DFT results

Calculations on F_O (site 2 of 2) in In2CrAlO6 in R3, rhombohedral (8.33% F) with HISS (remark: doubtful) yield a theoretical widest band gap in the vicinity of the Fermi level of 2.438 eV.
Calculations on ordered Mg0.25Hg0.75Te in Pmn21, orthorhombic with HISS yield a theoretical widest band gap in the vicinity of the Fermi level of 1.132 eV and a theoretical occupied-unoccupied gap of 1.132 eV.
Calculations on Ti_Ge in Bi2Ge3O9 in P63/m, hexagonal (1 in 6) with DFT-HSE06 yield a theoretical widest band gap in the vicinity of the Fermi level of 4.509 eV and a theoretical occupied-unoccupied gap of 4.509 eV.
With AK13, we obtain for As_Te in Cu2ZnSiSe2Te2 in C2, monoclinic (1 in 12) a theoretical widest band gap in the vicinity of the Fermi level of 1.069 eV and a theoretical occupied-unoccupied gap of 0.000 eV.
With BLYP, we obtain for Hg_Zn (site 1 of 4) in Cd2Zn4S3Se3 in Pm, monoclinic (1 in 8) a theoretical widest band gap in the vicinity of the Fermi level of 0.879 eV and a theoretical occupied-unoccupied gap of 0.879 eV.
With DFT-HSE06, we obtain for P_Se (site 2 of 4) in Cd5ZnSe4Te2 in P3m1, trigonal (1 in 16) a theoretical widest band gap in the vicinity of the Fermi level of 1.308 eV and a theoretical occupied-unoccupied gap of 0.000 eV.
Calculations on Sb substituting for Ge in MgSc2GeO6 in R3 (14.3% Sb) with DFT-HSE06 yield a theoretical widest band gap in the vicinity of the Fermi level of 3.526 eV, a theoretical occupied-unoccupied gap of 1.401 eV, a total magnetization of the cell of 1 μB and a highest spin moment of any atom of 0.207 μB.
Calculations on neutral V_Nb in NbTeBr3 in P2/c, monoclinic (40-atom cell) with r²SCAN+D3(BJ) yield a theoretical widest band gap in the vicinity of the Fermi level of 0.411 eV and a theoretical occupied-unoccupied gap of 0.411 eV.
Calculations on ordered In0.25Ga0.75N in P-4m2, tetragonal with DFT-HSE06 yield a theoretical widest band gap in the vicinity of the Fermi level of 2.054 eV and a theoretical occupied-unoccupied gap of 2.054 eV. Experiment gives In0.25Ga0.75N (alloy, wurtzite, P63mc) a band gap of 2.71 eV (film, spectroscopic ellipsometry).
With B1WC, we obtain for neutral Ar_i in ZrVI6 in P-31m, trigonal (24-atom cell) (remark: not the ground state) a theoretical widest band gap in the vicinity of the Fermi level of 1.327 eV, a theoretical occupied-unoccupied gap of 1.327 eV, a total magnetization of the cell of 9 μB and a highest spin moment of any atom of 2.519 μB.
Calculations on a neutral Ca interstitial in Ca2TiO4 in Fddd (28-atom cell) with DFT-PBEsol yield a theoretical widest band gap in the vicinity of the Fermi level of 3.024 eV and a theoretical occupied-unoccupied gap of 0.285 eV.
Calculations on Mn_Se (3-fold site) in Bi2Se3O10 in C2/c, monoclinic (1 in 6) with DD-r²SCANH yield a theoretical widest band gap in the vicinity of the Fermi level of 3.990 eV, a theoretical occupied-unoccupied gap of 3.990 eV, a total magnetization of the cell of 3 μB and a highest spin moment of any atom of 2.947 μB.